Task: estimate the r2SCAN+U+rVV10 result for monoclinic MnSiO3 in C2/c.
Answer: largest atomic magnetic moment 4.23 μB, volume magnetization μ0M 0.00 T and energy by which FM order is favored over the best competing order -14 meV per magnetic atom

Q: What does r2SCAN meta-GGA give for the (010) surface of triclinic Mg8Hg3OsS12 (magnesium mercury osmium sulfide) in P1?
A: The surface formation energy is 0.51 J/m2.

Q: What does r2SCAN meta-GGA give for the (100) surface of HT-TiPtGe?
A: The surface formation energy is 1.86 J/m2.

Task: estimate the r2SCAN meta-GGA result for monoclinic intermetallic Mn9Co8CdAl18 in C2/m.
Answer: volume 12.9 Å³ per atom

Task: estimate the a learned potential (on structures that it relaxed and DFT didn't) result for ZnSc2O4 spinel (ion: Cu, by: interstitial, directions: 1).
Answer: ML-potential diffusion barrier for interstitial copper along the most favourable path 0.148 eV

Task: estimate the r2SCAN meta-GGA result for Zn2TaN3 in Cmc21.
Answer: computed bandgap 2.67 eV
In the lab, Zn2TaN3 (alloy, P63mc) shows a band gap of 2.4 eV (film, UV-Vis absorption).

Task: estimate the the study of a defect (r2SCAN, against HSE06's band edges) result for Cr incorporated on the Ti sublattice in LN-type ZnTiO3.
Answer: defect formation enthalpy at mid-gap EF under the growth conditions most favourable to the defect 0.37 eV

Q: What does a hybrid's calculation of manganese's light (HSE06 ΔSCF on r2SCAN+U's structure, scaled to measurement) give for rock-salt CaO?
A: The luminescence energy of divalent manganese is 2.086 eV.

Task: estimate the r2SCAN meta-GGA result for the (100) surface of Ti2Ga3 in P4/m.
Answer: electron work function 4.50 eV

Task: estimate the r2SCAN meta-GGA result for rhombohedral intermetallic YThZn17 in R3m.
Answer: volumetric mass density 7.97 g/cm^3, formation energy ΔEcp relative to the most competing phases 2 meV/atom, crystal binding energy relative to isolated atoms 2.12 eV atom⁻¹ and total DOS at the Fermi energy 0.19 per eV per atom

Q: What does r2SCAN meta-GGA give for 211 MAX phase Ti2AlC?
A: The volume is 13.8 Å³ per atom.

Task: estimate the DFT (PBEsol) result for tetragonal La2ReO5 (lanthanum rhenium oxide) in I4/m.
Answer: rigidity modulus 59 GPa and modulus of elasticity in tension 157 GPa